When F3 Rn1 [P2₁/c, #14] (lattice parameters set to XeF₃ values) is calculated with DD-RSH-CAM, the theoretical Eg^dir is 7.099 eV. When tantalum [Im-3m, #229] (+1% biaxial strain in (111), no Poisson relaxation) is calculated with GAM, the average DOS within approximately ±0.2 eV of the Fermi level is 1.349 states/eV per atom, the mean carrier speed at the Fermi energy is 5.434 10⁵ m/s, the E(ε) − E(0) is 5.043 meV/atom and the mean in-plane stress (negative in compression) is 4.690 GPa. We ran DFT (r2SCAN) on calcium squarate [I4₁/amd, #141] (ε_[100] = -0.8%, uniaxial) (remark: doubtful) and found that its reciprocal of the direction-averaged inverse hole effective mass is 3.077 m₀. We ran DFT (PBEsol) on Zn2HgS2Te [I-4m2] and found that its atomic volume is 24.0 Å^3/atom. We ran DFT (PBEsol) on LiNbO2 [P63/mmc] (-3% uniaxial strain along [1-100]) and found that its reciprocal of the direction-averaged inverse hole effective mass is 0.680 m₀, its E(ε) − E(0) is 11.82 meV/atom and its tension-positive uniaxial stress is -13.22 GPa. When Ta2Ru4NiRh [P4/mmm] is calculated with DFT (PBEsol), the atomic volume is 13.9 Å^3/atom. When As2 Au1 K5 [R-3m, #166] is calculated with hybrid DFT (HSE06), the theoretical Eg^dir is 1.519 eV. When B1 O4 W1 [I-4, #82] is calculated with DFT (r2SCAN), the average DOS within approximately ±0.2 eV of the Fermi level is 0.689 states/eV per atom. Experiment gives unstrained NbCo2 (Fd-3m) a volume of 12.95 Å³/atom (diffraction). When C15 NbCo₂ (ε_[001] = +3%, uniaxial) is calculated with DFT (PBEsol), the atomic volume is 12.3 Å^3/atom. When Ir1 Ni3 Pt4 [I4/mmm, #139] is calculated with DFT (PBEsol) (remark: without LO-TO splitting), the ω_max(Γ) is 246 cm⁻¹. When C3 N3 Ta4 V2 [P3m1, #156] (lattice parameters set to V₂W₄C₃N₃ values) is calculated with DFT (r2SCAN), the average DOS within approximately ±0.4 eV of the Fermi level is 0.529 states/eV per atom, the Hill shear modulus is 213.8 GPa, the Hill-averaged Young's modulus is 544.1 GPa, the c11 is 690.5 GPa, the c12 is 276.2 GPa and the c13 is 185.7 GPa. We ran DFT-LDA on Co2 Ni1 Ti1 [P4/mmm, #123] and found that its average DOS within approximately ±0.2 eV of the Fermi level is 1.183 states/eV per atom, its mean carrier speed at the Fermi energy is 2.170 10⁵ m/s, its spin polarization near the Fermi level is -16.50 % and its highest spin moment of any atom is 0.625 μ_B. We ran SCAN on B2PAs [P3m1] (+2.4% biaxial strain in the (0001) plane, other dimensions held) and found that its E(ε) − E(0) is 19.16 meV/atom and its mean in-plane stress (negative in compression) is 9.621 GPa. We ran MACE-MPA-0 (machine-learned potential) on Au3 In2 Ni2 Pd2 [P1, #1] (P1 ordering) and found that its atomic volume is 16.3 Å^3/atom. When Cl1 P1 Ta1 [Cm, #8] (-2% biaxial strain parallel to (001)) is calculated with r²SCAN+D3(BJ), the unit-cell parameter a is 16.02 Å, the b-axis lattice constant is 3.256 Å, the unit-cell edge length c is 6.760 Å, the mass density is 7.358 g cm⁻³, the mean nearest-neighbour (NN) spacing is 2.413 Å and the smallest first-neighbour distance of tantalum is 2.400 Å. When Ga1 N2 Sc1 [P-3m1, #164] is calculated with hybrid DFT (HSE06), the theoretical band gap is 3.10 eV.